Simulation summary

We ran r²SCAN on cubic Hf3N4 [#220] (remark: without LO-TO splitting) and found that its highest zone-center phonon is 711 cm-1.

When ZrTiSe2Te2 [P3m1] is calculated with r2SCAN+D3(BJ), the density of states within about 0.2 eV of the Fermi level is 0.279 states/eV per atom.

We ran GFN1-xTB (tight binding) on trigonal Ti6N [#162] (remark: without LO-TO splitting) and found that its highest zone-center phonon is 328 cm-1.

We ran HSE06 on rhombohedral CuIn2 [#166] and found that its computed band gap is 0.0 eV.

When B2 NiMn [#221] (uniaxially strained by +1.6% along [110]) is calculated with PET-OMat-S (machine-learned potential) (remark: without LO-TO splitting), the highest zone-center phonon is 246 cm-1.

We ran r²SCAN on tetragonal MgSe [#136] and found that its volume is 27 Å³/atom.

We ran r²SCAN on monoclinic HfSnS2Se2 [#6] (remark: doubtful: it includes the strain energy of another functional's geometry) and found that its formation energy is -1.0 eV/atom.

We ran PBEsol on orthorhombic CdBe4S2Se3 [#44] (uniaxially strained by -3% along [010]) and found that its energy relative to the unstrained cell is 6.208 meV/atom and its uniaxial stress, positive in tension is -3.851 GPa.

We ran PBEsol on monoclinic AgAlSeTe [#9] (remark: doubtful) and found that its mean electronic relative permittivity is 8.361 and its long-wavelength refractive index (mean over directions) is 2.892.

We ran r²SCAN on orthorhombic ordered Nb0.5Ta0.5 [#65] (in the NbMo lattice) and found that its electron-phonon coupling constant λ is 1.112 and its electrons' mean free path at 300 K is 3.365 nm. As measured, unstrained TaNb (alloy, Im-3m) has an electron–phonon coupling constant of 0.708 (by McMillan's formula).

When tetragonal ordered CdS0.25Te0.75 [#121] is calculated with HSE06, the volume is 33 Å³/atom.

When Na2YBiTe4 [P2/m] is calculated with PET-MAD-S 1.6 (machine-learned potential), the volume is 32 Å³/atom.

When triclinic CuMg2As2O8 [#2] is calculated with r²SCAN (remark: without LO-TO splitting), the highest zone-center phonon is 895 cm-1.

We ran PBEsol on t-HfO2 ((100)-plane biaxial strain: +1.2%) and found that its computed smallest direct gap is 4.603 eV. Experiment gives unstrained HfO2 (monoclinic, P21/c) a smallest direct gap of 5.61 eV (powder, 300 K, diffuse reflectance).

When orthorhombic ordered HfZr0.5Ti0.5Si [#42] is calculated with PET-OMAD-S (machine-learned potential), the bulk modulus is 123 GPa.

When delafossite InCuO2 is calculated with PBEsol, the volume is 14 Å³/atom. When it is measured, the volume is 13.60 Å³/atom (diffraction).

When monoclinic CuHg2TlTe4 [#8] is calculated with MACE-MPA-0 (machine-learned potential) (remark: without LO-TO splitting), the highest zone-center phonon is 141 cm-1.

When cubic MoCr2Al [#225] is calculated with AM05, the computed band gap is 0.0 eV.

When TaNb2N3 [P-62c] is calculated with PBEsol, the volume is 11 Å³/atom.

We ran r2SCAN+rVV10 on Ga2Se3 [Pnma] (on the lattice of Sb2Se3) (remark: without LO-TO splitting) and found that its highest zone-center phonon is 323 cm-1.

We ran HSE06 on Ga2SiS [I-42d] (-1% uniaxial strain along [100]) and found that its computed band gap is 2.1 eV.

We ran PBEsol on TlCdInCl6 [P312] and found that its volume is 30 Å³/atom.

When orthorhombic ordered BaS0.2Se0.8 [#71] is calculated with PET-OMat-S (machine-learned potential), the lowest optical phonon at the zone centre (negative if imaginary) is 48.74 cm⁻¹, the mean lattice thermal conductivity at 300 K is 3.741 W/(m K) and the mean lattice thermal conductivity at 300 K with a single isotope of each element is 3.771 W/(m K).

We ran SevenNet-l3i5 (machine-learned potential) on monoclinic Na2LiTaO4 [#8] and found that its formation energy is -2.3 eV/atom.

When tetragonal FeNi3 [#123] (in the FePt3 lattice) is calculated with r²SCAN (remark: doubtful), the density of states within about 0.4 eV of the Fermi level is 1.124 states/eV per atom, the spin polarisation near the Fermi level is -27.42 %, the highest zone-centre vibration of the computed cell is 153.3 cm⁻¹ and the largest spin moment on one atom is 3.667 μB. As measured, unstrained FeNi3 (phase not stated) has an ordered moment of 2.91 μB (for Fe).

When Sc2S2Te [Immm] (+1.5% biaxial strain in the (100) plane) is calculated with PBEsol, the volume is 25 Å³/atom.

We ran r²SCAN on rhombohedral ordered CdIn1.5Al0.5O4 [#166] and found that its computed smallest direct gap is 1.739 eV.

When trigonal TiMoSSe3 [#156] is calculated with r2SCAN+D3(BJ), the lattice constant a is 3.351 Å, the lattice constant c is 12.65 Å, the density is 5.573 g/cm³ and the mean distance to the nearest neighbour is 2.497 Å.

When trigonal HfCr2SiC4 [#156] is calculated with r²SCAN (remark: without LO-TO splitting), the highest zone-center phonon is 724 cm-1.

When LiLuNiSn [F-43m] (-1% biaxial strain in the (001) plane) is calculated with r²SCAN (remark: without LO-TO splitting), the highest zone-center phonon is 390 cm-1.

When CsCl-type RhAl ((111)-plane biaxial strain: -1%) is calculated with PET-OMat-S (machine-learned potential), the volume is 13 Å³/atom.

When Nb9Fe2Ru [C2/m] is calculated with MS-B86bl, the density of states within about 0.4 eV of the Fermi level is 0.691 states/eV per atom.